{"formula": "HgCN2", "sg": "P21/c", "case": "+2.4% uniaxial strain along [001]", "xc": "rVV10", "volume [Å³/atom]": 16.0, "measured": "unstrained HgCN2 (P21/c): volume 15.25 Å³/atom (diffraction)"}
{"formula": "trigonal Ni₂ZrAs₂", "sg": "P3̄m1", "xc": "DFT-PBEsol", "remark": "without LO-TO splitting", "highest optical phonon frequency at Γ [cm⁻¹]": 290}
{"formula": "cubic ZnCd₃S₄", "sg": "P4̄3m", "xc": "DFT (LDA)", "remark": "doubtful", "low-frequency dielectric constant": 9.6}
{"formula": "cubic Pb₄Mn", "sg": "Im3̄m", "xc": "DFT-r2SCAN", "N(E) within ~0.2 eV of EF [states/eV per atom]": 0.479, "electron spin polarization in an energy window around EF [%]": 13.71, "Voigt–Reuss–Hill shear modulus [GPa]": 17.03, "VRH-averaged elastic modulus E [GPa]": 45.11, "C11 [GPa]": 76.80, "C12 [GPa]": 25.86}
{"formula": "hexagonal InVTiC", "sg": "P6̄m2", "xc": "DFT-PBEsol", "N(E) within ~0.2 eV of EF [states/eV per atom]": 0.646, "Voigt–Reuss–Hill shear modulus [GPa]": 96.22, "VRH-averaged elastic modulus E [GPa]": 235.5, "C11 [GPa]": 257.7, "C12 [GPa]": 52.14, "C13 [GPa]": 100.7}
{"formula": "rhombohedral Zn₂Cd₂SSe₃", "sg": "R3m", "xc": "DFT-PBEsol", "remark": "doubtful", "average ε∞": 7.640, "polarization-averaged long-wavelength refractive index": 2.764}
{"formula": "rhombohedral SrBaSe₂O₆", "sg": "R3̄", "xc": "DFT-r2SCAN", "minimum optical phonon frequency ω_min at the Γ point (imaginary modes negative) [cm⁻¹]": 71.09, "average ε∞": 3.015, "polarization-averaged long-wavelength refractive index": 1.736, "birefringence n∥ − n⊥ relative to the optic axis": -0.135}
{"formula": "tetragonal Pd₃Pt₂", "sg": "I4/mmm", "xc": "LAK", "computed VBM–CBM gap [eV]": 0.00}